Calculations on tetragonal InAgF₂Cl₂ (P4mm, no. 99) with LDA (VWN) yield a density of states within about 0.2 eV of the Fermi energy of 0.185 states/eV per atom.

Calculations on monoclinic Ge₂SbPO (Cm, no. 8) (-2.25% biaxial strain in the (100) plane, other dimensions held) with LDA yield a ΔE vs. the undeformed cell of 9.507 meV per atom and an average in-plane stress (σ_xx + σ_yy)/2 (tensile > 0) of -3.414 GPa.

With LDA, we obtain for tetragonal Cs₃TaO₈ (I-42m, no. 121) (+3% biaxial strain in the (110) plane, other dimensions held) an electron effective mass of 1.09 m_0.

With PBEsol, we obtain for hexagonal gadolinium oxide (-1.5% uniaxial strain along [1-100]) a lowest optical phonon frequency at Γ (imaginary shown as negative) of 102.9 cm^-1.

Calculations on tetragonal Sr₃NiFe₂O₆ (P4/mmm, no. 123) with PBE yield a volumetric mass density of 5.381 g/cc, an average nearest-neighbor distance of 2.117 angstrom, a length of lattice vector a of 3.910 angstrom, a c-axis length of 10.68 angstrom and a mean bond length between the Ni site and its 4 nearest neighbours of 1.955 angstrom.

With rev-vdW-DF2, we obtain for orthorhombic CuBiSeCl₂ (Cmcm, no. 63) (+0.8% biaxial strain in the (001) plane) (remark: doubtful) an average in-plane stress (σ_xx + σ_yy)/2 (tensile > 0) of 0.490 GPa.

Calculations on monoclinic Ge₂Bi₂SeSTe₃ (Cm, no. 8) (at 4 GPa) with PBEsol yield a V/N of 26.5 Å³/atom.

Calculations on hexagonal Co₂IrNiAs₂ (P-62m, no. 189) (-2% biaxial strain in the (0001) plane) with PBE yield an out-of-plane strain ε_⊥ for the (0001) orientation of 4.135 %.

With LDA, we obtain for hexagonal In₂SeS (P6₃mc, no. 186) an electron effective mass of 0.08 m_0.

With PBE, we obtain for trigonal MgZn₃O₄ (P3m1, no. 156) (-2.4% biaxial strain in the (0001) plane) a ΔE vs. the undeformed cell of 9.940 meV per atom and an average in-plane stress (σ_xx + σ_yy)/2 (tensile > 0) of -5.337 GPa.

With PBE, we obtain for hexagonal terbium monotelluride (TbTe) (P-6m2, no. 187) (on the lattice of ZrTe) an average nearest-neighbor distance of 2.930 angstrom and a mean bond length between the Tb site and its 6 nearest neighbours of 2.930 angstrom.

With PET-OMat-S (machine-learned potential), we obtain for monoclinic Ti₃NiSi₄ (Pm, no. 6) (at 7.5 GPa) a V/N of 13.4 Å³/atom.

Calculations on Sc2GaAlS6 (R3) (-1% uniaxial strain along [0001]) with PBEsol yield a V/N of 19.1 Å³/atom.

As measured, In6S7 (P21/m) has a = 9.09, b = 3.887 Å (crystal structure determination, on the paper's own axes). Calculations on monoclinic hexaindium heptasulfide (In₆S₇) (P2₁/m, no. 11) (at 6 GPa) with PBEsol yield a length of lattice vector a of 8.831 angstrom, a unit-cell edge length b of 3.772 angstrom, a c-axis length of 16.25 angstrom, a volumetric mass density of 5.715 g/cc and an average nearest-neighbor distance of 2.561 angstrom.

Experiment gives PbSiO3 (P2/c) a volume of 14.79 Å³/atom (diffraction). Calculations on PbSiO3 (Pm-3m) with LDA yield a V/N of 9.9 Å³/atom.

With GFN1-xTB (tight binding), we obtain for cubic CdMgGa₄O₈ (F-43m, no. 216) (-1% biaxial strain in the (001) plane) a ΔE vs. the undeformed cell of 0.611 meV per atom and an average in-plane stress (σ_xx + σ_yy)/2 (tensile > 0) of -0.824 GPa.

With PBEsol, we obtain for cubic Li₂NiIn (F-43m, no. 216) a V/N of 14.3 Å³/atom.

With EAM (force field), we obtain for orthorhombic Co₂PdNi (Cmmm, no. 65) a lowest optical phonon frequency at Γ (imaginary shown as negative) of 94.63 cm^-1.

Calculations on trigonal CoZnO₂ (P3m1, no. 156) with PET-OMat-S (machine-learned potential) (remark: not the ground state) yield a lowest optical phonon frequency at Γ (imaginary shown as negative) of 89.31 cm^-1.

As measured, unstrained Ni2MnGa (L2_1, Fm-3m) has an ordered moment of 2.74 μB (for Mn, extrapolated to 0 K, polarised neutron scattering). Calculations on tetragonal Ni₂MnGa (I4/mmm, no. 139) (+1.5% uniaxial strain along [100]) with PBEsol yield a density of states within about 0.2 eV of the Fermi energy of 0.489 states/eV per atom, a mean carrier speed at the Fermi energy of 4.253 10⁵ m/s, a spin polarization around the Fermi energy of -1.49 %, a maximum local spin moment of 3.126 Bohr magnetons, a ΔE vs. the undeformed cell of 1.221 meV per atom and a uniaxial normal stress (compression negative) of 2.059 GPa.

In experiments on CsI (Pm-3m), the band gap is 6.1 eV (300 K, Tl-activated scintillator). With LDA, we obtain for CsCl-type cesium iodide a computed direct band gap of 3.864 eV.

Calculations on monoclinic ScAlN₂ (C2/m, no. 12) (+1.5% shear strain between [010] and [100]) with PBEsol yield an electron effective mass of 0.34 m_0.

Calculations on Heusler Ni₂MnIn with PBE yield a lowest optical phonon frequency at Γ (imaginary shown as negative) of 147.3 cm^-1.

In experiments on Pd (Fm-3m), the C44 is 71.73 GPa (cubic, single crystal, 300 K). With PBE, we obtain for fcc palladium an elastic constant C44 of 63.60 GPa.

With LAK, we obtain for tetragonal Ba₂TiSnO₆ (P4/mmm, no. 123) (at 16 GPa) (remark: doubtful) an electron effective mass of 2.67 m_0.

Measurements on NiPt (P4/mmm) find a formation enthalpy of -19 kJ/mol, or -0.096 eV/atom (298 K, calorimetry). Calculations on NiPt (P-6m2) with PBE yield a formation energy of -0.02 eV per atom.

Calculations on monoclinic Sc₂TaNbO₈ (P2, no. 3) with MACE-MPA-0 (machine-learned potential) yield a bulk modulus of 162 GPa.

With MACE-MPA-0 (machine-learned potential), we obtain for Mg6Sb3As (R-3m) a shear modulus (VRH average) of 17.48 GPa, an aggregate Young's modulus Y (VRH) of 45.88 GPa, an elastic constant C11 of 61.70 GPa, an elastic constant C12 of 27.68 GPa, an elastic constant C13 of 26.76 GPa and an elastic constant C33 of 83.16 GPa.

With PBEsol, we obtain for hexagonal KCa₄AsO₃ (P-6m2, no. 187) (-3% biaxial strain in the (10-10) plane, other dimensions held) a m_h* (harmonic average over directions) of 2.086 m_0.

With rev-vdW-DF2, we obtain for HfTiGeSi3 (C2) (+4.5% shear strain between [001] and [010]) a computed band gap of 0.00 eV.

Calculations on monoclinic Pd₇Ga₃ (C2/m, no. 12) (-2% biaxial strain in the (001) plane) with r²SCAN yield a V/N of 14.4 Å³/atom.

With PBEsol, we obtain for Pd4S5F3 (Imm2) (at 9 GPa) a V/N of 15.2 Å³/atom.